MnCo2Ga4 (#123) was studied in DFT (r2SCAN), where its gain of a non-collinear order over the lowest collinear one equals 0.0 meV per magnetic atom, its gain of a non-collinear order with the crystal held equals 0.0 meV per magnetic atom, its gain of a non-coplanar order over the lowest flat or collinear one equals 0.0 meV per magnetic atom, its gain of the lowest order found, collinear or not, over the try's own equals 0.0 meV per magnetic atom, its net moment per magnetic atom with spins free to turn equals 0.00 μB and its magnetisation with spins free to turn equals 0.00 T. Within DFT (r2SCAN), Ag3AsSe3 (#161) is found to have a formation energy of -0.14 eV/atom. When Ag3AsSe3 (R3c) is measured, the formation enthalpy is -101.8 kJ/mol (powder, 298 K, EMF with solid electrolyte).